Crystal  Symmetry  System  Method  Remark  Result  experiment
ScGe2SbTe5  P3m1  -1.2% equibiaxial strain in (0001)  DFT (LDA)  doubtful: the gap is so narrow that the bands may be inverted  conduction-band effective mass 0.47 m0  -
cubic double perovskite strontium chromium rhenium oxide  -  -  DFT-PBE  doubtful  N(E) within ~0.2 eV of EF 0.252 states/eV per atom; DOS spin polarization near EF -99.98 %; largest atomic spin magnetic moment 2.003 μ_B  -
Ge5Si2C  P3m1  +1% equibiaxial strain in (0001)  DFT (LDA)  -  a-axis lattice constant 3.793 Å; unit-cell edge length c 12.31 Å; density 4.670 g cm⁻³; ⟨dNN⟩ 2.226 Å; minimum first-shell distance around Ge 2.263 Å; longest center-to-vertex distance in the Ge coordination polyhedron 2.444 Å  -
MnNi2Si  Fm-3m  -  DFT (LDA)  -  N(E) within ~0.2 eV of EF 0.701 states/eV per atom; ⟨vF⟩ 3.722 10⁵ m/s; DOS spin polarization near EF -30.44 %; largest atomic spin magnetic moment 2.914 μ_B  -
Cd2SSe  P-4m2  -  PBE+U  -  calculated bandgap energy 0.70 eV  -
SrTaNO2  Pmm2  -  DFT-PBEsol  -  energy relative to the C2/m phase 42.58 meV per atom  -
wolframite-type scandium orthotantalate  -  -  RPBE  doubtful: it includes the strain energy of another functional's geometry  enthalpy of formation -3.00 eV per atom  -
rutile-type silicon(IV) oxide  -  -  PBEsol0  -  calculated minimum direct energy gap 7.933 eV  optical gap 8.75 eV (single crystal, 290 K, optical absorption threshold)
cubic perovskite lanthanum aluminum oxide  -  -3% uniaxial strain parallel to [111]  PET-OMAD-S (machine-learned potential)  without LO-TO splitting  highest phonon wavenumber at q = 0 (without LO–TO splitting) 677 1/cm  -
TiGeO4  Pmmm  -1% uniaxial strain parallel to [100]  PET-MAD-S 1.6 (machine-learned potential)  -  average volume per atom 9.8 Å^3/atom  -
hexagonal tungsten mononitride  P-6m2  +1.5% equibiaxial strain in (0001)  DFT (r2SCAN)  -  average volume per atom 10.3 Å^3/atom  unstrained WN (P-6m2): volume 10.23 Å³/atom (diffraction)
TiMo  Cmmm  -  DFT (r2SCAN)  -  N(E) within ~0.2 eV of EF 1.117 states/eV per atom; ⟨vF⟩ 4.634 10⁵ m/s  -
Ga2CO  P-6m2  -  MACE-MPA-0 (machine-learned potential)  -  average volume per atom 12.3 Å^3/atom  -
GePb2  P-3m1  -  DFT-PBEsol  doubtful: it includes the strain energy of another functional's geometry  enthalpy of formation 0.31 eV per atom  -
Mn3Fe5  Cmm2  -  MEAM (force field)  -  lowest ω_opt(Γ) (< 0 if imaginary) 40.93 1/cm  -
rhombohedral Sb  R-3m  -  DFT-PBE  -  shear modulus (VRH average) 23.27 GPa; isotropic Young's modulus in the Voigt–Reuss–Hill (VRH) scheme 56.80 GPa; single-crystal elastic constant C11 88.23 GPa; single-crystal elastic constant C12 23.60 GPa; single-crystal elastic constant C13 19.65 GPa; single-crystal elastic constant C33 34.67 GPa  shear modulus 19.61 GPa (polycrystal, 298 K), Young's modulus 78.5 GPa (A7), C11 99.4 GPa (single crystal, 298 K), C12 30.9 GPa (295 K, quoted from Pace et al.), C13 26.13 GPa (single crystal, 298 K), C33 44.8 GPa (trigonal, single crystal, 298 K)
WTaSe2Te2  P-6m2  -  rev-vdW-DF2  -  density 9.101 g cm⁻³; ⟨dNN⟩ 2.673 Å; a-axis lattice constant 3.487 Å; unit-cell edge length c 13.48 Å; ⟨dNN⟩ (Ta site, 6-fold coordination) 2.615 Å  -
palladium monosilicide  Pmmn  8 GPa  vdW-DF-cx  -  N(E) within ~0.2 eV of EF 0.244 states/eV per atom; ⟨vF⟩ 7.255 10⁵ m/s  -
Sn3GeSSe7  -  freestanding sheet, isotropic in-plane strain of +1%  HSE06+D3(BJ)  -  calculated bandgap energy 1.23 eV  -
C15 Au2Na  -  lattice fixed to that of Au2Bi  PET-MAD-S 1.6 (machine-learned potential)  -  polycrystalline longitudinal sound velocity 2.787 km s⁻¹; transverse sound velocity vt of the polycrystalline aggregate 1.370 km s⁻¹; Debye temperature derived from elastic moduli 164.4 K  -
AlCo  P4/nmm  -  RPBE  -  average volume per atom 12.8 Å^3/atom  -
platinum(IV) selenide  -  freestanding sheet, uniaxially strained in-plane by +2.4%, normal to a shortest lattice vector, remaining dimensions unchanged  PET-OMat-S (machine-learned potential)  -  strain energy 4.659 meV per atom; uniaxial membrane stress (negative in compression) 1.544 N/m  -
CaMgCuS3  P-62m  -  DFT-PBE  -  density 2.948 g cm⁻³; ⟨dNN⟩ 2.398 Å; a-axis lattice constant 6.324 Å; unit-cell edge length c 7.288 Å  -
KTiSe2  R3m  -  DFT-PBEsol  -  a-axis lattice constant 3.740 Å; unit-cell edge length c 22.90 Å; density 4.399 g cm⁻³; ⟨dNN⟩ 2.747 Å  -
palladium ditelluride  P-3m1  +3.6% equibiaxial strain in (0001)  DFT-PBE  without LO-TO splitting  highest phonon wavenumber at q = 0 (without LO–TO splitting) 162 1/cm  -
Sc2InGaO6  P-3m1  (0001) in-plane biaxial strain of +1.6%, no out-of-plane cell relaxation  DFT-PBEsol  -  orientationally averaged effective hole mass (harmonic average) 0.638 m0; strain energy 8.324 meV per atom; mean in-plane stress (negative in compression) 6.832 GPa  -
Ti2IrNiSi2  Pmn21  +3% biaxial strain in the (100) plane  DFT (r2SCAN)  -  a-axis lattice constant 3.617 Å; lattice constant b 6.405 Å; unit-cell edge length c 7.344 Å; density 7.863 g cm⁻³; ⟨dNN⟩ 2.448 Å; minimum first-shell distance around Ir 2.353 Å  -
Ag2Cu3NiAl2  R3m  3 GPa  DFT-PBE  -  average volume per atom 13.5 Å^3/atom  -
WC-type niobium(III) nitride  -  -  revPBE  -  N(E) within ~0.2 eV of EF 0.114 states/eV per atom  -
In2GaSe3  -  freestanding sheet, uniaxial strain εxx = +1%, x ∥ shortest lattice vector  DFT-PBEsol  -  conduction band minimum below the vacuum level 4.28 eV  -
PbCuO2  P4/nmm  +0.8% equibiaxial strain in (001)  rev-vdW-DF2  -  average volume per atom 16.1 Å^3/atom  -
Pb2TiSnO6  I4/m  -  hybrid DFT (HSE06)  -  calculated minimum direct energy gap 3.477 eV  -